With r2SCAN, we obtain for KAuIn3Pb [Cmcm] an atomic volume of 27.0 A^3/atom.
Calculations on iron germanide [P63/mmc] with r2SCAN yield an atomic volume of 14.5 A^3/atom. Measurements on FeGe (P213) find a volume of 12.89 Å³/atom (diffraction).
With r2SCAN, we obtain for ScHf2Ti6N11 [Cm] an atomic volume of 11.1 A^3/atom.
With r²SCAN+rVV10, we obtain for Ta2SiTe4 [P21/c] an atomic volume of 25.7 A^3/atom.
With r2SCAN, we obtain for Bi2ZnSnO8 [C2/c] an atomic volume of 12.4 A^3/atom.
Calculations on MgZrS3 [R-3] with r²SCAN+rVV10 yield an atomic volume of 20.9 A^3/atom.
With r2SCAN, we obtain for RuTeS [Pbca] an atomic volume of 18.9 A^3/atom.
With r2SCAN, we obtain for AuScW2O8 [C2/c] an atomic volume of 12.6 A^3/atom.
With r2SCAN, we obtain for AcAl4 [P-6m2] an atomic volume of 23.5 A^3/atom.
With r2SCAN, we obtain for BaCdO2 [Pnma] an atomic volume of 16.9 A^3/atom. Measurements on BaCdO2 (Pnma) find a volume of 16.86 Å³/atom (diffraction).
Calculations on PtReN2 [P-6m2] with r2SCAN yield an atomic volume of 11.1 A^3/atom.
With r²SCAN+U, we obtain for titanium dioxide [C2/m] an atomic volume of 11.7 A^3/atom. When TiO2 (P42/mnm) is measured, the volume is 10.41 Å³/atom (diffraction).
Calculations on LiMg2NiO4 [Cmce] with r²SCAN+U yield an atomic volume of 8.8 A^3/atom.
With r²SCAN+U, we obtain for WTeO6 [P21/c] an atomic volume of 12.1 A^3/atom.
With r²SCAN+U, we obtain for Cs16Li16Co7BO32 [P1] an atomic volume of 16.5 A^3/atom.
With r²SCAN+rVV10, we obtain for Ca3Pb4Se7 [R-3m] an atomic volume of 27.8 A^3/atom.
With r2SCAN, we obtain for half-Heusler TiPdGe an atomic volume of 17.3 A^3/atom. Experiment gives TiPdGe (P-62m) a volume of 15.52 Å³/atom (293 K, diffraction).
With r²SCAN+rVV10, we obtain for ordered Hg0.25Zn0.75O [I-4m2] an atomic volume of 13.8 A^3/atom.
Calculations on KTl3Cr2V2Cl10F2 [P1] with r2SCAN yield an atomic volume of 24.6 A^3/atom.
Calculations on BeSiAs2 [P21] with HSE06 yield an atomic volume of 18.9 A^3/atom.
Calculations on Sc2HfTi2C4 [C2/m] with r2SCAN yield an atomic volume of 13.0 A^3/atom.
Calculations on Hf9AlSi4 [Fmmm] with r2SCAN yield an atomic volume of 18.5 A^3/atom.
Calculations on Cs2LiAlAs2 [Pmma] with optB86b-vdW yield an atomic volume of 31.5 A^3/atom.
Calculations on Mg3Cu2 [P4/mbm] with r2SCAN yield an atomic volume of 16.9 A^3/atom.